YScHf (space group I4mm)
functional: optB88-vdW
calculated band gap: 0.00 eV

RhAl3 (space group C2/c)
functional: HSE06
calculated band gap: 0.00 eV

S2Sb (space group C2, #5)
functional: HSE06+D3(BJ)
calculated band gap: 1.56 eV

Cu2S2SeSn (space group Cmc21, #36)
functional: EV93
remark: doubtful: so small a gap may close between the k-points
calculated band gap: 0.02 eV

CGaMo2 MAX phase, uniaxial strain ε = +1% along [1-100]
functional: HSE06
calculated band gap: 0.00 eV
observed: unstrained CGaMo2 (P63/mmc): band gap 0 eV (a metal, no gap)

MnSn (space group P6/mmm, #191)
functional: HSE06
calculated band gap: 0.00 eV

S5SeSn3 (space group P31m, #157), (0001)-plane biaxial strain: +0.75%
functional: r²SCAN+D3(BJ)
calculated band gap: 1.53 eV

As2BeK3Rb (space group R3m, #160)
functional: r²SCAN0
calculated band gap: 2.38 eV

InGeGaTe3 (space group I4mm), -1% biaxial strain in the (100) plane
functional: HSE06
calculated band gap: 0.00 eV

AuC2Rb (space group P4/mmm, #123), uniaxial strain ε = -1.5% along [001]
functional: rMGGAC
calculated band gap: 2.27 eV

Be2SSe (space group P-4m2, #115)
functional: HSE06
calculated band gap: 3.40 eV

Pt4S3Se2Te3 (space group P3m1)
functional: SCAN
calculated band gap: 0.00 eV

CaO8P2Zr (space group P-3m1, #164)
functional: PBEsol
calculated band gap: 3.54 eV

Cs3SeO4F (space group P-43m), on the lattice of Cs3TeO4F
functional: r²SCAN
calculated band gap: 4.63 eV

GaInPSb (space group Pmm2, #25), (100)-plane biaxial strain: +1%
functional: HSE12
calculated band gap: 0.42 eV

Ge2N2S (space group I4/mmm, #139)
functional: AM05
calculated band gap: 0.00 eV

Si5Sn (space group I-4m2, #119), uniaxial strain ε = +1.2% along [110]
functional: WC
calculated band gap: 0.23 eV

Cu2S3 (space group Fdd2, #43), cell parameters taken from Ag2S3
functional: PBE0-1/3
calculated band gap: 3.35 eV

V4WZr (space group F-43m, #216)
functional: r²SCAN
calculated band gap: 0.00 eV

AgLaMo2O8 (space group I-4, #82), (001)-plane biaxial strain: +1.5%
functional: r²SCAN+rVV10
calculated band gap: 2.77 eV

Sn5SSe2Te2 (space group I4mm), on the lattice of Pb5SSe2Te2
functional: CAM-B3LYP+SOC
calculated band gap: 2.58 eV

SbScSe3 (space group P21/m, #11), +2% uniaxial deformation along [100], cell otherwise fixed
functional: r²SCAN+D3(BJ)
calculated band gap: 0.83 eV

N2SiZn (space group R-3m, #166), uniaxial strain ε = +0.5% along [11-20]
functional: HSE06
calculated band gap: 3.65 eV

H6LaNaRu (space group F-43m, #216), [001], [110] shear strain component = +4.5%
functional: HISS
calculated band gap: 4.33 eV